Simulation summary

MoBe2B (R-3m) / PBE / magnetization M 0.00 μB per atom
H3PO (R3m) / r2SCAN+D4 / volumetric mass density 1.75 g/cm^3 / energy relative to competing phases 97 meV atom⁻¹
α-MnBi / r²SCAN / volumetric mass density 9.01 g/cm^3 / energy relative to competing phases -45 meV atom⁻¹ / E_coh 2.80 eV per atom / DOS(E_F) 0.38 per eV per atom [experiment: density = 9040 kg/m³ (NiAs type)]
KPbBrF2 (Cmcm) / r2SCAN+rVV10 / atomic volume 21.9 Å³ per atom
HfTi2N3Br3 (Pmmn), gap: HSE06, wavelength: 589, thickness: 500 / PBE with independent particles and HSE06's gap, where absorption reaches 1 per μm / threshold energy hν for an absorption coefficient of 1 per micron 1.47 eV
Gd2Os2Al (Cmmm) / PBE / calculated band gap E_g 0.00 eV
ZnNi2F6 (P42/mnm) / r2SCAN, fully quasi-harmonic / α_V/3 at 300 K (r2SCAN, full QHA) 7.8 ppm/°C
TlGaTe2 (I4/mcm) / HSE06 / calculated band gap E_g 1.01 eV [experiment: band gap = 0.84 eV (thermal gap from electrical transport)]
cryolite-type Na3NiF6 / r2SCAN+U / energy relative to competing phases -17 meV atom⁻¹
2H delafossite CuAlO2 / r²SCAN / volumetric mass density 5.14 g/cm^3 / energy relative to competing phases -30 meV atom⁻¹ / E_coh 5.58 eV per atom [experiment: CuAlO2 (rhombohedral, R-3m): density = 5.104 g/cm³ (X-ray)]
YIr3B (Pm-3m) / r²SCAN / volumetric mass density 15.17 g/cm^3 / energy relative to competing phases 39 meV atom⁻¹ / E_coh 7.03 eV per atom / DOS(E_F) 0.47 per eV per atom
Cs3CoF6 (Fm-3m) / r²SCAN / E_form -2.74 eV per atom
RbCl (Pm-3m) / r2SCAN+rVV10 / atomic volume 29.3 Å³ per atom [experiment: RbCl (Fm-3m): volume = 35.63 Å³/atom (diffraction)]
V3Ni2Si (Fd-3m), double counting: fixed, kelvin: 600 / PBEsol+DMFT at 600 K with a fixed double counting, paramagnetic / energy gap from paramagnetic DMFT 0.0 eV / m*/m_band (DMFT) 1.7 / electronic specific heat coefficient γ per formula unit from dynamical mean-field theory 43.8 mJ/(mol K²) / largest long-lived local moment of the paramagnet along a single axis from dynamical mean-field theory 0.7 μ_B / largest instantaneous local magnetic moment along one axis from DMFT 2.05 μ_B
Hf7Sn3O20 (Pc) / r2SCANh / calculated lowest direct bandgap 4.62 eV / volumetric mass density 9.21 g/cm^3 / energy relative to competing phases 37 meV atom⁻¹
Ba2CaWO6 (Fm-3m) / HSE06 / calculated lowest direct bandgap 4.37 eV / volumetric mass density 6.67 g/cm^3 [experiment: Ba2CaWO6 (I4/m): optical gap = 3.6 eV (at room temperature, from the onset of optical absorption)]
AgIO3 (C2) / PBEsol / magnetization M 0.00 μB per atom
LuIr4B4 (P42/n) / r²SCAN / atomic volume 12.6 Å³ per atom
NbReSe4 (Cm) / r2SCAN+rVV10 / E_form -0.67 eV per atom
Rh7Sb8 (C2/m) / PBE / magnetization M 0.00 μB per atom
ThPb (P312) / r²SCAN / E_form -0.47 eV per atom
AgMgGaTe3 (Cm) / HSE06 / calculated band gap E_g 1.02 eV
Bi2CuO2I3 (P4/nmm), gap: HSE06, wavelength: 589, thickness: 500 / r2SCAN+rVV10 / calculated Kane parameter E_p for the transition across the lowest direct bandgap 0.06 eV
Ba2SbCl3 (Pnma) / HSEsol / atomic volume 30.1 Å³ per atom